Computed values

According to DFT-LDA, Sn2Ge5Si (space group No. 156) (uniaxially strained by +3% along [0001]) (remark: without LO-TO splitting) has a highest-frequency Γ mode without LO–TO splitting of 363 cm-1.

At the HSE12s level, Ti3ZnAl2 (space group Cmmm) (remark: without LO-TO splitting) shows a highest-frequency Γ mode without LO–TO splitting of 320 cm-1.

At the DFT (r2SCAN) level, PbZn3TeSe3 (space group No. 6) (remark: without LO-TO splitting) shows a highest-frequency Γ mode without LO–TO splitting of 221 cm-1.

According to r²SCAN+D3(BJ), Sb2SnSe5 (space group P1) (-0.8% biaxial strain in the (001) plane) (remark: without LO-TO splitting) has a highest-frequency Γ mode without LO–TO splitting of 249 cm-1.

At the DFT (r2SCAN) level, Li2PbGeTe4 (space group No. 121) (remark: without LO-TO splitting) shows a highest-frequency Γ mode without LO–TO splitting of 335 cm-1.

At the LC-ωPBE level, Cs2PdBr3Cl (space group Amm2) (remark: without LO-TO splitting) shows a highest-frequency Γ mode without LO–TO splitting of 313 cm-1.

At the DFT (PBEsol) level, LiTlRuH6 (space group No. 149) (remark: without LO-TO splitting) shows a highest-frequency Γ mode without LO–TO splitting of 1999 cm-1.

According to DFT (r2SCAN), CsKIn2Pb2 (space group P4mm) (remark: without LO-TO splitting) has a highest-frequency Γ mode without LO–TO splitting of 127 cm-1.

According to DFT (PBEsol), TiCo2Ge (space group Fm-3m) (-1% biaxial strain in the (110) plane) (remark: without LO-TO splitting) has a highest-frequency Γ mode without LO–TO splitting of 269 cm-1.

At the rVV10 level, YLu2F3Br6 (space group C2/m) (+1% uniaxial strain along [001]) (remark: without LO-TO splitting) shows a highest-frequency Γ mode without LO–TO splitting of 507 cm-1.

At the PET-OMat-S (machine-learned potential) level, InPbSb2 (space group No. 166) (remark: without LO-TO splitting) shows a highest-frequency Γ mode without LO–TO splitting of 117 cm-1.

According to DFT (PBEsol), Ba3Hf2O7 (space group No. 139) (remark: without LO-TO splitting) has a highest-frequency Γ mode without LO–TO splitting of 672 cm-1.

According to WC, NaAlAsH (space group P63mc) (remark: without LO-TO splitting) has a highest-frequency Γ mode without LO–TO splitting of 1616 cm-1.

According to DFT (PBEsol), WIr2Si2 (space group No. 164) (remark: without LO-TO splitting) has a highest-frequency Γ mode without LO–TO splitting of 368 cm-1.

According to DFT (r2SCAN), CoRh (space group Amm2) (on the lattice of FeCo) (remark: doubtful: it relaxed to a cell whose proportions differ from the given one's by over 8%; without LO-TO splitting) has a highest-frequency Γ mode without LO–TO splitting of 328 cm-1.

Experiment gives unstrained Cu3PS4 (Pmn21) a highest zone-centre phonon of 539 cm⁻¹ (298 K, A' mode, IR and Raman). According to DFT (PBEsol), Cu3PS4 (space group Pmn21) (+0.8% biaxial strain in the (001) plane) (remark: without LO-TO splitting) has a highest-frequency Γ mode without LO–TO splitting of 484 cm-1.

According to hybrid DFT (HSE06), Ti2Rh (space group No. 139) ((001) in-plane biaxial strain of -2.4%) (remark: without LO-TO splitting) has a highest-frequency Γ mode without LO–TO splitting of 370 cm-1.

According to SevenNet-0 (machine-learned potential), SrPdPt2O6 (space group No. 65) ((100) in-plane biaxial strain of +1.5%) (remark: without LO-TO splitting) has a highest-frequency Γ mode without LO–TO splitting of 637 cm-1.

According to DFT (PBEsol), Y2N (space group No. 141) (remark: without LO-TO splitting) has a highest-frequency Γ mode without LO–TO splitting of 377 cm-1.

According to HISS, CaAgCuSi2 (space group No. 119) (under 6 GPa pressure) (remark: without LO-TO splitting) has a highest-frequency Γ mode without LO–TO splitting of 494 cm-1.

At the PET-OMat-S (machine-learned potential) level, hexagonal dichromium nitride (remark: without LO-TO splitting) shows a highest-frequency Γ mode without LO–TO splitting of 661 cm-1.

At the r²SCAN+D3(BJ)-ATM level, LiAgIn2S4 (space group No. 82) (remark: without LO-TO splitting) shows a highest-frequency Γ mode without LO–TO splitting of 365 cm-1.

According to MEAM (force field), cubic titanium trialuminide (uniaxially strained by -0.5% along [110]) (remark: without LO-TO splitting) has a highest-frequency Γ mode without LO–TO splitting of 378 cm-1.

According to PET-OMat-S (machine-learned potential), PbZn3SSe3 (space group No. 8) (remark: without LO-TO splitting) has a highest-frequency Γ mode without LO–TO splitting of 305 cm-1.

At the hybrid DFT (HSE06) level, YFe2Ga2C (space group No. 123) ((001) in-plane biaxial strain of +3%) (remark: without LO-TO splitting) shows a highest-frequency Γ mode without LO–TO splitting of 456 cm-1.

According to DFT (PBEsol), Ba2GeTe4 (space group P21/m) (remark: without LO-TO splitting) has a highest-frequency Γ mode without LO–TO splitting of 230 cm-1.

At the DFT (PBEsol) level, LaIrP (space group No. 109) (remark: without LO-TO splitting) shows a highest-frequency Γ mode without LO–TO splitting of 343 cm-1.

At the DFT (r2SCAN) level, BeZn2Te3 (space group P3m1) (at 0.5 GPa) (remark: without LO-TO splitting) shows a highest-frequency Γ mode without LO–TO splitting of 466 cm-1.

According to DFT (r2SCAN), BaRuFeO6 (space group No. 149) (remark: doubtful; without LO-TO splitting) has a highest-frequency Γ mode without LO–TO splitting of 684 cm-1.

According to vdW-DF-cx, hexagonal tantalum diboride ((10-10) in-plane biaxial strain of +2.4%) (remark: doubtful; without LO-TO splitting) has a highest-frequency Γ mode without LO–TO splitting of 806 cm-1.

When Al2O3 (corundum, R-3c) is measured, the highest zone-centre phonon is 751 cm⁻¹ (ceramic, Raman backscattering). At the DFT (PBEsol) level, theta-alumina (remark: without LO-TO splitting) shows a highest-frequency Γ mode without LO–TO splitting of 816 cm-1.

At the PET-MAD-S 1.6 (machine-learned potential) level, BaSrAuGa (space group No. 160) (remark: without LO-TO splitting) shows a highest-frequency Γ mode without LO–TO splitting of 152 cm-1.